DFT results

* TaVN2 [P4/mmm], at 10 GPa: PET-OMAD-S (machine-learned potential) mean atomic volume 9.3 Å³/atom
* Ba2 Hf1 O6 Zr1 [Fm-3m, #225], +1% equibiaxial strain in (001): LDA mean atomic volume 14.4 Å³/atom
* ordered In0.2Ga0.8N [R3m, #160], +3% equibiaxial strain in (0001): PET-OMat-S (machine-learned potential) mean atomic volume 13.2 Å³/atom
* titanium(III) nitride (TiN): GGA-PBE mean atomic volume 9.6 Å³/atom [measured: volume = 9.49 Å³/atom (diffraction)]
* F6 Li2 V1 [P4_2/mnm, #136]: MACE-MPA-0 (machine-learned potential) mean atomic volume 11.3 Å³/atom
* B2 Cd2 Mn1 O6 [P-1, #2]: PBE+U mean atomic volume 12.3 Å³/atom
* Au3 In2 Sn2 [C2/m, #12]: PET-OMat-S (machine-learned potential) (remark: doubtful: it relaxed to a cell whose proportions differ from the given one's by over 8%) mean atomic volume 24.7 Å³/atom
* Ge3 S1 Se2 [P-3m1, #164], at 3 GPa: LDA mean atomic volume 19.4 Å³/atom
* As3 Ga4 N1 [P-43m, #215]: CHGNet 0.3.0 (machine-learned potential) mean atomic volume 20.6 Å³/atom
* InAlCO [P3m1], +1.2% biaxial strain in the (0001) plane: GGA-PBEsol mean atomic volume 13.9 Å³/atom
* Ge3 O4 Se2 [C2, #5]: WC mean atomic volume 19.3 Å³/atom
* ordered Si2.5Ge0.5N4 [Pm, #6], +1.5% [100] uniaxial strain: PET-MAD-S 1.6 (machine-learned potential) mean atomic volume 10.8 Å³/atom
* Ag2 C4 N4 S4 Zn1 [C2/c, #15], -0.75% [100] uniaxial strain: GGA-PBEsol mean atomic volume 20.0 Å³/atom [measured: unstrained Ag2 C4 N4 S4 Zn1 (C2/c): volume = 19.50 Å³/atom (178 K, diffraction)]
* ZnSnO2 [P4mm]: PBEsol+D3 mean atomic volume 15.6 Å³/atom
* Ca2 Ge1 Hg3 [R-3m, #166], +2% [11-20] uniaxial strain: PET-OMat-S (machine-learned potential) mean atomic volume 25.4 Å³/atom
* Ge1 O8 Si2 Zr1 [Cmm2, #35]: GGA-PBEsol mean atomic volume 9.4 Å³/atom
* Ag1 In1 [P3m1, #156], -0.8% [0001] uniaxial strain: r²SCAN mean atomic volume 21.1 Å³/atom
* SnGa4Se7 [Pc], -0.5% uniaxial strain along [001]: PET-OMAD-S (machine-learned potential) mean atomic volume 26.1 Å³/atom [measured: unstrained SnGa4Se7 (Pc): volume = 26.25 Å³/atom (293 K, diffraction)]
* Ni1 Te2 Zr6 [P-62m, #189]: SCAN mean atomic volume 21.0 Å³/atom
* Ag2 Au9 Cu1 In3 [P3m1, #156], at 8 GPa: MACE-MPA-0 (machine-learned potential) mean atomic volume 19.4 Å³/atom
* rock-salt stannous selenide: LDA mean atomic volume 25.6 Å³/atom [measured: volume = 27.27 Å³/atom (diffraction)]
* Ni1 Si4 Ti3 [Pm, #6], -3% equibiaxial strain in (100): MACE-MPA-0 (machine-learned potential) mean atomic volume 13.6 Å³/atom
* Cr3 N5 Ta1 V1 [Cm, #8], +2.4% [010] uniaxial strain: GGA-PBEsol mean atomic volume 8.7 Å³/atom
* As2 Ga1 In4 P3 [R3m, #160], +1.2% equibiaxial strain in (0001): PET-MAD-S 1.6 (machine-learned potential) mean atomic volume 26.1 Å³/atom